Formula; Symmetry; Case; Functional; Remark; Result; experiment
tetragonal Zr2CuZn; P4/mmm, No. 123; in the Zr2AuZn lattice; PBEsol; without LO-TO splitting; ω_max(Γ) 156 cm^-1; -
tetragonal SrNbNO2; I4cm, No. 108; uniaxial strain ε = +1% along [110]; r²SCAN+rVV10; -; average volume per atom 13 Å^3/atom; -
rhombohedral NiAu2In4; R-3m, No. 166; -; PBEsol; -; frequency of the lowest Γ-point optical mode (negative values denote imaginary frequencies) 55.92 cm^-1; -
monoclinic Hg7S2Se2Te3; C2/m, No. 12; -; MACE-MPA-0 (machine-learned potential); -; average volume per atom 26 Å^3/atom; -
rhombohedral Ge4SSeTe2; R3m, No. 160; -; HISS; -; average volume per atom 25 Å^3/atom; -
tetragonal Rb2ZnSiTe4; I-42m, No. 121; -; PET-OMAD-S (machine-learned potential); -; average volume per atom 32 Å^3/atom; -
orthorhombic CsHSe; Ama2, No. 40; -; PET-MAD-S 1.6 (machine-learned potential); -; compression modulus 10 GPa; -
tetragonal BaAl2O4; I4_1/a, No. 88; -; HISS+SOC; -; average volume per atom 13 Å^3/atom; BaAl2O4 (P6322): volume = 14.82 Å³/atom (diffraction)
rhombohedral KTlSn2Br6; R3, No. 146; -; PBEsol+SOC; doubtful: it includes the strain energy of another functional's geometry; formation energy per atom -1.1 eV atom⁻¹; -
cubic CsRbV2N4; F-43m, No. 216; uniaxial strain ∥ [110]: +2%, transverse dimensions constant; PET-OMAD-S (machine-learned potential); -; frequency of the lowest Γ-point optical mode (negative values denote imaginary frequencies) 46.30 cm^-1; -
monoclinic Cu2CdSiSeTe3; Cm, No. 8; -; PBEsol; doubtful: the gap is so narrow that the bands may be inverted; electron band mass 0.05 mₑ; -
tetragonal AgZn2GaS4; I-42m, No. 121; -; r2SCAN; -; electron band mass 0.19 mₑ; -
tetragonal CdHgZn2Se4; P-42m, No. 111; -; GLLB-SC; -; electron band mass 0.07 mₑ; -
tetragonal NaCa2SbO; P4/mmm, No. 123; -; MACE-MPA-0+D3(BJ) (machine-learned potential); -; compression modulus 61 GPa; -
tetragonal CsRbK2S2; P4mm, No. 99; -; PBEsol; -; formation energy per atom -1.1 eV atom⁻¹; -
tetragonal SnGeSi6; P-42m, No. 111; -2.4% biaxial strain parallel to (001); PBEsol; -; "ΔE vs. the undeformed cell 11.70 meV atom⁻¹; mean biaxial stress (tension positive) -3.704 GPa"; -